Q: What does HSE06 give for CuGePS (R3m) (+3.38% shear, axes [1-100] and [11-20]) (remark: doubtful)?
A: The calculated band gap is 0.43 eV.

Q: What does PBEsol+DMFT give for GaNbO4 (I-4)?
A: The calculated band gap is 6.39 eV.

Task: estimate the HSE06 result for La2TaVO8 (I-4m2).
Answer: calculated band gap 5.05 eV

Task: estimate the HSE06 result for HfPtPb (F-43m) (with the lattice vectors of HfNiPb).
Answer: calculated band gap 1.20 eV

Task: estimate the HSE06 result for MnAlF5 (Immm) (+2.4% (100) biaxial strain).
Answer: calculated band gap 5.90 eV

Q: What does vdW-DF3-opt1 give for RbK2ScCl6 (R-3) (+1% uniaxial strain along [11-20])?
A: The calculated band gap is 4.12 eV.

Task: estimate the HISS+SOC result for BeCd3S4 (I-42m) (on the lattice of BeCd3Se4).
Answer: calculated band gap 2.68 eV

Task: estimate the HSE06 result for Al5P2As3 (I-4m2) (+1% (110) biaxial strain).
Answer: calculated band gap 2.00 eV

Task: estimate the DD-RSH-CAM result for La3Tl3S3Te2Se (Cm).
Answer: calculated band gap 2.46 eV

Q: What does optPBE-vdW give for AgHg2GaSe4 (I-42m)?
A: The calculated band gap is 0.00 eV.

Task: estimate the revM06 result for Sc2Se3 (Immm) (-0.5% uniaxial strain parallel to [010]).
Answer: calculated band gap 3.02 eV
In the lab, unstrained Sc2Se3 (Fddd) shows a band gap of 2.13 eV.

Q: What does HLE17 give for MgHg2S3 (Cmc2_1)?
A: The calculated band gap is 1.61 eV.

Q: What does HSE06 give for Ta2Nb2CN (P3m1) (+1% (11-20) biaxial strain)?
A: The calculated band gap is 0.00 eV.

Q: What does HSE06 give for ZrRuTe (F-43m)?
A: The calculated band gap is 1.89 eV.

Task: estimate the LDA result for Hf4VS6Se4 (P3m1) (with the lattice vectors of Hf4ZrS6Se4).
Answer: calculated band gap 0.00 eV

Task: estimate the HSE06 result for Ta4Zr2C3 (P31m) (with the lattice vectors of Ta4Nb2C3).
Answer: calculated band gap 0.00 eV

Task: estimate the HSE06+D3(BJ) result for chalcostibite CuSbS2 (Pnma).
Answer: calculated band gap 1.70 eV
As measured, it has a band gap of 1.5 eV.

Q: What does HISS+SOC give for LaPd2As2 (Fmmm)?
A: The calculated band gap is 0.00 eV.
In the lab, LaPd2As2 (ThCr2Si2 type, collapsed tetragonal, I4/mmm) shows a band gap of 0 eV (a metal, no gap).

Q: What does LDA give for Y2PdGe (Amm2)?
A: The calculated band gap is 0.00 eV.

Q: What does PBEsol give for Cu (Fm-3m) (+3.6% shear strain between [001] and [110])?
A: The calculated band gap is 0.00 eV.
As measured, unstrained Cu (Fm-3m) has a band gap of 0 eV (a metal, no gap).

Task: estimate the HSE06 result for Mg5HgO6 (C2/m).
Answer: calculated band gap 3.06 eV

Q: What does HISS give for LaAlSeS (Pm) (+1.6% biaxial strain in the (001) plane, other dimensions held)?
A: The calculated band gap is 1.03 eV.

Q: What does HSE06 give for Ga3PSb2 (I-4m2)?
A: The calculated band gap is 0.77 eV.

Q: What does DD-PBE0 give for Sr2CdO2ClBr (I4mm)?
A: The calculated band gap is 3.22 eV.

Q: What does DD-PBE0 give for RuO4 (C2/c) (at 3 GPa)?
A: The calculated band gap is 4.78 eV.

Q: What does HSE06 give for NiCu2In (P4/mmm)?
A: The calculated band gap is 0.00 eV.

Task: estimate the HSE06 result for HgZn2S3 (P6_3mc).
Answer: calculated band gap 1.78 eV

Task: estimate the LDA result for LiYRhBi (F-43m).
Answer: calculated band gap 0.38 eV

Q: What does r²SCAN give for Ca2IrNiO6 (I4/m) (remark: doubtful: the cell isn't fully relaxed)?
A: The calculated band gap is 0.00 eV.

Task: estimate the HSE03 result for Ta7Ir (I4/mmm).
Answer: calculated band gap 0.00 eV

Q: What does HSE06 give for spinel Zn2SiO4?
A: The calculated band gap is 4.55 eV.
Experiment gives Zn2SiO4 (willemite, R-3) a band gap of 5.4 eV.

Q: What does PBEsol give for InAl4SbAs4 (Imm2) ((001) in-plane biaxial strain of +1.5%, no out-of-plane cell relaxation)?
A: The calculated band gap is 0.76 eV.